According to r2SCAN, H2N3Nb4W (P-6m2) has a volume of 10.3 Å³ per atom.

According to r²SCAN+U, Fe5Nb2O12 (P1) has a volume of 11.1 Å³ per atom.

At the r2SCAN level, CdHfO3 (cadmium hafnate) (R3c) shows a volume of 12.8 Å³ per atom.

At the r2SCAN level, Nb2N (niobium subnitride) (P-3m1) shows a volume of 13.7 Å³ per atom.

According to r2SCAN, Al3Cs2P6Zn3 (R32) has a volume of 22.6 Å³ per atom.

At the optB86b-vdW level, SbTeI (antimony telluride iodide) (Pnma) shows a volume of 37.7 Å³ per atom. Measurements on SbTeI (C2/m) find a volume of 34.63 Å³/atom (diffraction).

At the PBE level, AsCo4Fe3 (Im-3m) shows a volume of 11.8 Å³ per atom.

According to HSE06, LiFeO2 (Pna21) has a volume of 11.0 Å³ per atom.